First-principles data

Calculations on rhombohedral Nb$_{4}$As$_{3}$Te$_{2}$ (space group R3m, No. 160) with optB86b-vdW yield a computed energy gap of 0.0 eV.

With PBEsol, we obtain for trigonal Sc$_{6}$O$_{5}$N (space group P$\bar{3}$m1, No. 164) a mean atomic volume of 11 A^3/atom.

With r2SCAN, we obtain for NiCu3Ga4Al4 (space group R3m) a magnetic moment of 0.0 μB per atom.

Calculations on BiP (space group C2/m) with r2SCAN yield an E$_{form}$ of 0.1 eV per atom.

With r2SCAN, we obtain for layered alpha-lithium aluminium oxide (temperature: 300, grain: 20) a c-axis phonon thermal conductivity κ$_{ph}$ at T = 300 K (Boltzmann transport equation, r²SCAN meta-GGA) of 10.86 W/(m·K). Measurements on LiAlO2 (P41212) find a thermal conductivity of 13.5 W/(m K) (300 K, experimental value quoted from Ortiz et al.).

With r2SCAN+rVV10, we obtain for hexagonal LuZnHfN$_{3}$ (space group P6$_{3}$mc, No. 186) an E$_{form}$ of -1.6 eV per atom.

Calculations on In2Sn2Te3 (space group R-3m) with r2SCAN+rVV10 yield a shear modulus of 16 GPa and a Young modulus of 42 GPa.

With Boltzmann equation in PET-OMat, on a structure that the potential relaxed and DFT didn't, we obtain for NaFeO2 (space group R-3m) (temperature: 300) a MLIP-BTE fraction of phonon thermal conductivity arising from intermode tunneling at 300 K of 2.16 %, a four-phonon scattering fraction for heat-carrying phonons at 300 K (BTE, MLIP) of 7.3 %, a phonon mean free path at which the normalized cumulative κ$_{L}$ reaches 0.5 (BTE with an MLFF, T = 300 K) of 17.0 nm, a κ$_{lat}$ (a axis, 300 K, MLIP-BTE) of 13.21 W/(m·K), a b-axis lattice thermal conductivity at 300 K (machine-learned interatomic potential, phonon BTE) of 13.21 W/(m·K) and a phonon thermal conductivity along the c axis at 300 K from the BTE with an ML potential of 6.20 W/(m·K).

With r2SCAN, we obtain for a (21$\bar{3}$0)-oriented hexagonal VMo$_{3}$N$_{4}$ surface (space group P6$_{3}$mc, No. 186) a specific surface energy of 2.4 J m⁻².

Calculations on hexagonal CsRhTe$_{2}$ (space group P6$_{3}$/mmc, No. 194) with r2SCAN+rVV10 yield a theoretical density of 6.72 g/cm^3, a ΔE vs. competing phases of 30 meV per atom and an atomization energy per atom of 3.63 eV per atom.

With Boltzmann equation in r2SCAN, we obtain for tetragonal PdSe (palladium monoselenide) (space group P4$_{2}$/m, No. 84) (temperature: 300, grain: 50) (remark: without scattering by electrons) an average lattice thermal conductivity at 300 K from the Boltzmann transport equation with r2SCAN of 9.08 W/(m·K), a smallest principal value of the lattice thermal conductivity tensor at 300 K from the Boltzmann transport equation with r²SCAN of 7.24 W/(m·K), a r2SCAN Boltzmann-transport lattice thermal conductivity anisotropy (highest/lowest direction) at 300 K of 1.38 and an average lattice thermal conductivity at 300 K for a grain size of 50 nm (r2SCAN) of 3.5 W/(m·K).

With r2SCAN+rVV10, we obtain for monoclinic PbSn$_{3}$Se$_{4}$ (space group P2$_{1}$/m, No. 11) a ΔE vs. competing phases of 12 meV per atom.